| Formula | Symmetry | measured | Theory | Result |
|---|---|---|---|---|
| rhombohedral Al$_{2}$GeMgO$_{6}$ | R3 | - | r2SCAN meta-GGA | energy relative to the most stable decomposition products 29 meV per atom |
| tetragonal In$_{2}$Na$_{2}$S$_{6}$Si | I$\bar{4}$2d | - | r2SCAN+rVV10 | heat of formation -1.0 eV atom⁻¹ |
| rhombohedral F$_{6}$KPd | R$\bar{3}$ | - | r2SCAN meta-GGA | mass density 3.85 g/cm3; energy relative to the most stable decomposition products -14 meV per atom; atomisation energy per atom 3.06 eV atom⁻¹; density of states at the Fermi energy 0.56 per eV per atom |
| hexagonal CuLuSi | P6$_{3}$/mmc | volume = 17.33 Å³/atom (diffraction) | DFT (PBE) | V/N 18 Å3/atom |